First-principles data

Nb-Ga compound Nb₅Ga₃ [I4/mcm] / r2SCAN / formation energy: -0.41 eV/atom [experiment: formation enthalpy -0.2747 eV/atom (powder, high-temperature direct synthesis calorimetry)]
CrTeI [P3m1] / r²SCAN+rVV10 / formation energy: -0.54 eV/atom